cubic SmS in No. 225 by DFT-PBEsol => B0 102 GPa [measured: bulk modulus 47.6 GPa]
CeYPaO6 in Cmmm by DFT-r2SCAN => B0 204 GPa
monoclinic AgNiSbXeF11 in No. 15 by DFT-r2SCAN => B0 20 GPa
Y2MnCo2Si5 in C2/c by DFT-r2SCAN => B0 138 GPa
orthorhombic NaNbO3 in No. 63 by DFT-r2SCAN => B0 104 GPa [measured: NaNbO3 (Pbcm): bulk modulus 157.5 GPa (298 K)]
monoclinic Sr2Bi2NiMnGe2O12 in No. 9 by DFT-r2SCAN => B0 140 GPa
Fe5Al8 in I-43m by DFT-r2SCAN => B0 133 GPa
Cu2SiO4 in R-3 by r²SCAN+U => B0 117 GPa
GeP2 in Pbam by DFT-r2SCAN => B0 19 GPa
orthorhombic Li2NiO2 by r²SCAN+U => B0 109 GPa
tetragonal Be4As2Te in No. 137 by r²SCAN+rVV10 => B0 76 GPa
orthorhombic Fe2PdAl3 in No. 47 by DFT-r2SCAN => B0 143 GPa
monoclinic CaLuV2O6 in No. 4 by r²SCAN+U => B0 195 GPa
trigonal Sr2PtH2I2 in No. 164 by r²SCAN+rVV10 => B0 20 GPa
monoclinic Mg2ZrB4O10 in No. 7 by DFT-r2SCAN => B0 189 GPa
rhombohedral Cr5O12 in No. 148 by r²SCAN+U => B0 29 GPa